Calculated properties

As measured, LaScO3 (Pnma) has a band gap of 6.0 eV (onset of optical conductivity).
Q: What does DD-r²SCANH with spin-orbit coupling give for orthorhombic LaScO$_3$ (at the r2SCAN geometry)?
A: The theoretical band gap is 6.64 eV.

Measurements on I (Cmce) find a band gap of 1.3 eV.
Task: estimate the G0W0 from r²SCAN, plus r²SCAN's shift by spin-orbit coupling result for orthorhombic I (at the r2SCAN+rVV10 geometry).
Answer: theoretical band gap 1.76 eV

Q: What does HSE06 give for Cs$_2$Hg$_3$I$_8$ (space group Cm, #8) (remark: it relaxed far from the starting structure)?
A: The theoretical band gap is 2.83 eV.

When CaTe (Fm-3m) is measured, the optical gap is 4.1 eV.
Task: estimate the G0W0 from r²SCAN result for B1 CaTe (at the r2SCAN+rVV10 geometry).
Answer: theoretical band gap 3.19 eV